First-principles data

With SevenNet-l3i5 (machine-learned potential), we obtain for ScCuSnS3 (P21/m) (remark: without LO-TO splitting) a top optical phonon of 285 cm-1. With rVV10, we obtain for WMo3Se4Te4 (P3m1) a lowest optical phonon at the zone centre (negative if imaginary) of 15.06 cm⁻¹. With r²SCAN, we obtain for NiSi2 (I4/mcm) a volume of 12 Å³/atom. In experiments on NiSi2 (Fm-3m), the volume is 13.17 Å³/atom (diffraction). With HSEsol, we obtain for TaIr (P4/mmm) (remark: without LO-TO splitting) a top optical phonon of 184 cm-1. With PBEsol, we obtain for tetragonal ordered K₀.₅Rb₁.₅PtH₂ (P4̄m2, no. 115) (-0.8% uniaxial deformation along [100]) a static permittivity of 7. Calculations on trigonal ordered Mg₀.₅Cd₀.₅S₀.₅Te₀.₅ (P3m1, no. 156) (+0.5% uniaxial deformation along [0001]) with HSEsol yield a lowest optical phonon at the zone centre (negative if imaginary) of 40.55 cm⁻¹. Calculations on monoclinic thallium tin zinc telluride Tl₂SnZn₂Te₄ (C2/m, no. 12) with LDA yield a volume of 29 Å³/atom. Calculations on tetragonal rubidium aluminum telluride RbAlTe₂ (I4/mcm, no. 140) with PBEsol (remark: without LO-TO splitting) yield a top optical phonon of 337 cm-1. With HSE06, we obtain for tetragonal intermetallic NbRh₂Al₃ (P4/mmm, no. 123) a volume of 14 Å³/atom. With r²SCAN+D3(BJ), we obtain for delta-GaSe a volume of 25 Å³/atom. As measured, GaSe (P63mc) has a volume of 24.41 Å³/atom (diffraction). With SCAN, we obtain for In4AlN5 (R3m) (-3% uniaxial strain along [1-100]) a calculated smallest direct gap of 0.147 eV. Calculations on tetragonal intermetallic TaRu₃ (I4/mmm, no. 139) (lattice fixed to that of WRu₃) with rev-vdW-DF2 yield a density of states within about 0.2 eV of the Fermi level of 0.989 states/eV per atom and a mean Fermi velocity of 4.679 10⁵ m/s. Calculations on tetragonal intermetallic YZr₂Rh₃ (P4/mmm, no. 123) with PET-OMAD-S (machine-learned potential) yield a lowest optical phonon at the zone centre (negative if imaginary) of 57.24 cm⁻¹. With r²SCAN+rVV10, we obtain for ZrSe2 (R-3m) a volume of 26 Å³/atom. With r²SCAN, we obtain for monoclinic ordered Hg₀.₅Zn₀.₅Se (Cm, no. 8) a shortest distance from Hg to its first shell of neighbours of 2.662 Å and a longest distance from Hg to its first shell of neighbours of 2.671 Å. Calculations on trigonal Zr₃S₄Te₂ (P3m1, no. 156) with HSE06+D3(BJ) yield a bulk modulus of 41 GPa.